DFT results

GW (G0W0@r2SCAN) run on orthorhombic F₂HNa₃ [Immm, #71], +1.6% uniaxial strain along [001] finished: theoretical band-gap energy = 8.32 eV
DFT (PBEsol) run on cubic Li₆OTe₂ [Fm3̄m, #225] finished: ΔEf = -1.26 eV/atom
DFT (PBEsol) run on rhombohedral Ga₂In₂N₃Sb [R3m, #160] (remark: without LO-TO splitting) finished: ω_max(Γ) = 603 cm-1
OFR2 run on Heusler Co₂ScSn, at 20 GPa finished: atomic volume = 13.0 A^3/atom; vs measured: Co2ScSn (Fm-3m) at ambient pressure: volume 14.81 Å³/atom (diffraction)